PoGa2S4 (space group I4/m, #87) was studied in GGA-PBEsol, where its lowest q = 0 optical phonon frequency ν_opt (minus sign if imaginary) equals 92.33 cm-1, its orientationally averaged electronic relative permittivity ε_r,∞ equals 7.898, its n_avg (long-wavelength limit, mean over directions) equals 2.810 and its optical birefringence (extraordinary minus ordinary) equals -0.366.
Within PET-OMAD-S+D3(BJ) (machine-learned potential), Cd3Hg2S5 (space group R3m, #160) is found to have an average volume per atom of 24.2 A^3/atom.
MgCdO2 (space group Pmmn, #59) was studied in PBEsol on HSE06 bands + spin-orbit coupling, where its isotropically averaged electron mobility μ_e at 300 K equals 173.1 cm²/(V s).
ZrSn2S3Se3 (space group P3m1, #156) ((0001) biaxial strain, ε = +0.5%) was studied in LDA, where its strain-induced change in total energy equals 0.480 meV per atom and its average of the two in-plane principal stresses (tension taken as positive) equals 0.706 GPa.
Within PET-OMat-S (machine-learned potential), Ca2AuIn3 (space group Cm, #8) is found to have a lowest q = 0 optical phonon frequency ν_opt (minus sign if imaginary) of 50.16 cm-1.
Zr4Al5B3 (space group P-6m2, #187) was studied in r2SCAN+D3(BJ)-ATM, where its average volume per atom equals 15.1 A^3/atom.
RbMgBi (space group P4/nmm) was studied in BLYP (remark: doubtful: the gap is so narrow that the bands may be inverted), where its electron effective mass equals 0.05 m0.
Ti3CuN (space group P6_3/mmc, #194) was studied in HSE (remark: doubtful: it includes the strain energy of another functional's geometry), where its heat of formation equals -0.73 eV/atom.
Within optB88-vdW, YScCuAg (space group F-43m, #216) is found to have a density of states within about 0.2 eV of the Fermi energy of 0.691 states/eV per atom and an average Fermi velocity of 4.396 10⁵ m/s.
Within GGA-PBEsol, BaSn3O4 (space group P-62c, #190) is found to have an electron effective mass of 0.50 m0.
In5P4Sb (space group Imm2) (-3.6% biaxial strain in the (100) plane, other dimensions held) was studied in r²SCAN, where its strain-induced change in total energy equals 35.52 meV per atom and its average of the two in-plane principal stresses (tension taken as positive) equals -6.201 GPa.
Within r²SCAN, YRhBC (space group P4/nmm, #129) is found to have a phonon resistivity ρ_ph perpendicular to c at T = 300 K of 13.07 μΩ·cm, a phonon resistivity ρ_ph parallel to c at T = 300 K of 18.56 μΩ·cm, an electron-phonon coupling constant λ of 0.338 and an average distance an electron travels between collisions at 300 K of 9.722 nm.
MgCo (space group P4/mmm) was studied in r²SCAN, where its average volume per atom equals 14.4 A^3/atom. When MgCo (Fd-3m) is measured, the volume is 15.57 Å³/atom (diffraction).
Within PET-OMAD-S (machine-learned potential), MgGeN2 (space group R-3m, #166) (under uniaxial strain of +0.5% in the [11-20] direction) is found to have an average volume per atom of 9.5 A^3/atom.
ScNbB2 (space group Amm2, #38) was studied in SevenNet-l3i5 (machine-learned potential), where its heat of formation equals -0.61 eV/atom.
Within MVS, In2GaAlSe4 (space group C2, #5) (under biaxial strain of +4.5% in the (001) plane, other dimensions fixed) is found to have a computed minimum direct energy gap of 2.222 eV.
Within r²SCAN, K3HF2 (space group Immm, #71) (remark: without LO-TO splitting) is found to have an ω_max(Γ) of 691 cm-1.
Hf3C2N (space group I4/mmm, #139) was studied in GGA-PBEsol, where its average volume per atom equals 12.0 A^3/atom.
Within r²SCAN, CuAl5 (space group P-3m1) (on the lattice of AgAl5) is found to have a phonon resistivity ρ_ph perpendicular to c at T = 300 K of 6.647 μΩ·cm, a phonon resistivity ρ_ph parallel to c at T = 300 K of 9.885 μΩ·cm, an electron-phonon coupling constant λ of 0.620 and an average distance an electron travels between collisions at 300 K of 10.37 nm.
Within GGA-PBEsol, Co4ZrTaSi4 (space group Cmmm, #65) (under biaxial strain of +1.6% in the (001) plane, other dimensions fixed) is found to have a computed E_gap of 0.00 eV.
Within sX-LDA, ScTaC2 (space group R3m, #160) is found to have a density of states within about 0.2 eV of the Fermi energy of 0.232 states/eV per atom and an average Fermi velocity of 2.481 10⁵ m/s.
ZnGeO3 (space group P-1, #2) was studied in GGA-PBEsol, where its static dielectric constant ε_0 equals 7.1.
Na2InGaSe4 (space group I-4) (at 0.5 GPa) was studied in WC (remark: doubtful: it relaxed to a cell whose proportions differ from the given one's by over 8%), where its average volume per atom equals 27.4 A^3/atom.
LaPtSb (space group F-43m, #216) was studied in r²SCAN (remark: without LO-TO splitting), where its ω_max(Γ) equals 152 cm-1.
ScAu4Sn (space group F-43m, #216) was studied in r2SCAN+SOC, where its average volume per atom equals 19.7 A^3/atom.
BaMnSn (space group P4/nmm, #129) was studied in rev-vdW-DF2, where its maximum local spin moment equals 3.780 Bohr magnetons.
Within MS2, SrTa2O6 (space group P-31m) is found to have a computed E_gap of 4.67 eV. Measurements on SrTa2O6 (orthorhombic, Pnma) find a band gap of 4.4 eV.
rock salt PbS (applied [110]–[001] shear of +1.5%) was studied in r2SCAN+rVV10, where its mean distance to the closest neighbouring atom equals 2.971 Å, its shortest Pb–X distance (X in the first shell) equals 2.971 Å and its distance from Pb to its farthest first-shell neighbor equals 2.971 Å.
Within HSE, ZrCuGe (space group P6_3/mmc, #194) is found to have an average volume per atom of 16.3 A^3/atom.
Rh2Ni3 (space group I4/mmm, #139) was studied in GGA-PBEsol (remark: without LO-TO splitting), where its ω_max(Γ) equals 271 cm-1.
GeSiCSn (space group Cc, #9) (under an applied pressure of 5 GPa) was studied in PET-MAD-S 1.6+D3(BJ) (machine-learned potential) (remark: without LO-TO splitting), where its ω_max(Γ) equals 767 cm-1.
Nb3Rh (space group Pm-3n, #223) was studied in r²SCAN, where its Poisson's ratio from the Hill-averaged bulk and shear moduli equals 0.308, its longitudinal sound velocity v_l (polycrystalline) equals 6.053 km s⁻¹, its S-wave velocity of the polycrystalline material equals 3.187 km s⁻¹ and its elastic Debye temperature θ_D equals 412.3 K.